Calculated properties

Calculations on SnSe in P21/m (-3% uniaxial strain along [100], other dimensions held) with SOGGA yield a theoretical smallest direct gap of 0.303 eV. When unstrained SnSe (orthorhombic layered Pmcn, Pnma) is measured, the smallest direct gap is 1.05 eV (300 K, polarised white-light reflection/transmission). Calculations on Zn2BaCs2Se4 in C2/m, No. 12 with PBEsol+U yield a theoretical smallest direct gap of 1.748 eV. With HSEsol, we obtain for a sheet of SnGeS2Se2 a theoretical smallest direct gap of 1.269 eV. With HSE06, we obtain for ordered Mg0.25Cd0.75Te in I-42m, No. 121 (biaxially strained by +1.5% in the (110) plane, cell otherwise fixed) a theoretical smallest direct gap of 1.774 eV, a hole mass (harmonic mean over directions) of 0.304 m_e, an energy relative to the unstrained cell of 3.752 meV/atom and a mean in-plane stress, positive in tension of 1.261 GPa. With HSE06, we obtain for GaAlS2Se in Cm, No. 8 a theoretical smallest direct gap of 2.244 eV and a hole mass (harmonic mean over directions) of 0.777 m_e. With vdW-DF-cx, we obtain for Zn2SiS4 in I-42d a theoretical smallest direct gap of 2.210 eV. With HSE06@PBE, we obtain for WO3 in P-421m (+3% shear strain between [110] and [001]) a theoretical smallest direct gap of 2.807 eV. Measurements on unstrained WO3 (P21/c) find a smallest direct gap of 3.5 eV (direct optical gap, photoelectrochemical). With LDA, we obtain for C7H8O2Te in P-1, No. 2 (external pressure of 4 GPa) a theoretical smallest direct gap of 1.430 eV. Calculations on C7H3F2N in P21/m, No. 11 (external pressure of 1.5 GPa) with GW (G0W0@PBEsol) yield a theoretical smallest direct gap of 5.812 eV. With HSE06, we obtain for Pb4SnS2Te3 in I4mm, No. 107 (biaxially strained by +1.6% in the (001) plane) a theoretical smallest direct gap of 0.450 eV, an energy relative to the unstrained cell of 5.528 meV/atom and a mean in-plane stress, positive in tension of 1.738 GPa. With HSEsol, we obtain for PtAs2 in Pa-3, No. 205 a theoretical smallest direct gap of 1.397 eV. Calculations on C18H18Cl2N2O2 in P-1, No. 2 (biaxially strained by -3% in the (010) plane, cell otherwise fixed) with r2SCAN+D3(BJ) yield a theoretical smallest direct gap of 3.022 eV. Calculations on ordered Mg0.5Hg0.5S in Cm, No. 8 (biaxially strained by -1% in the (001) plane) with GGA-PBEsol yield a theoretical smallest direct gap of 1.058 eV. With HSE06, we obtain for AlAsO4 in C2221, No. 20 (constrained to the GaAsO4 lattice) a theoretical smallest direct gap of 6.221 eV. With ωB97X, we obtain for C24H15F6O8PSe8 in P-1, No. 2 (constrained to the C24H15F6O8PS8 lattice) (remark: doubtful) a theoretical smallest direct gap of 3.359 eV. With PBE0, we obtain for ordered LaTa0.5Nb0.5O4 in C2, No. 5 (biaxially strained by -0.8% in the (100) plane) a theoretical smallest direct gap of 6.328 eV. With HSE06, we obtain for thortveitite-type In2Si2O7 a theoretical smallest direct gap of 4.811 eV. Calculations on a 2D form of Ge2Bi2S5 with r²SCAN yield a theoretical smallest direct gap of 0.989 eV. With LDA, we obtain for GaAl2P3 in P3m1 (-0.8% uniaxial strain along [0001]) a theoretical smallest direct gap of 1.910 eV. With TASK, we obtain for RhAuO2 in R-3m, No. 166 (+5.4% shear deformation between [1-100] and [0001]) (remark: doubtful) a theoretical smallest direct gap of 1.542 eV. With evGW0@r2SCAN, we obtain for rhombohedral Sb2Te3 (+1.2% shear deformation between [11-20] and [1-100]) a theoretical smallest direct gap of 0.344 eV. With r²SCAN, we obtain for ordered Cs0.5Rb0.5NaCdO2 in C2, No. 5 (biaxially strained by -2.4% in the (001) plane) a theoretical smallest direct gap of 1.827 eV. Calculations on Ge3Cl8 in F-43c, No. 219 (external pressure of 6 GPa) with HSE06+D3(BJ) yield a theoretical smallest direct gap of 5.152 eV and a hole mass (harmonic mean over directions) of 4.019 m_e. Calculations on CrAgLiO4 in I-4, No. 82 (constrained to the LiAgMoO4 lattice) with DD-RSH-CAM yield a theoretical smallest direct gap of 4.549 eV. Calculations on Al3BNP3 in Cm, No. 8 (biaxially strained by -1% in the (010) plane) with revM06 yield a theoretical smallest direct gap of 2.558 eV and a median energy of the optical transitions of 7.389 eV. With DD-r2SCANH, we obtain for AgCNTe in Pnnm, No. 58 a theoretical smallest direct gap of 3.295 eV and a median energy of the optical transitions of 6.956 eV. Calculations on AgH4C2N3Te2 in P21/c, No. 14 with GW (G0W0@PBEsol) yield a theoretical smallest direct gap of 3.505 eV. With GW (G0W0@r2SCAN), we obtain for Ga3InBP5 in R3m, No. 160 (biaxially strained by -0.75% in the (11-20) plane) a theoretical smallest direct gap of 0.874 eV. With HSE06, we obtain for PtSrO3 in P6322, No. 182 (constrained to the CaPtO3 lattice) a theoretical smallest direct gap of 4.250 eV and a hole mass (harmonic mean over directions) of 1.879 m_e. Calculations on HfCdN2 in I41/amd, No. 141 with DD-RSH-CAM yield a theoretical smallest direct gap of 2.638 eV. With r²SCAN, we obtain for TaLaSr2O6 in R-3, No. 148 (constrained to the Ca2LaTaO6 lattice) a theoretical smallest direct gap of 4.680 eV. With rev-vdW-DF2, we obtain for ordered Ga0.5Al0.5Te0.125Se0.875 in P3m1, No. 156 (biaxially strained by +1.5% in the (0001) plane) a theoretical smallest direct gap of 0.756 eV.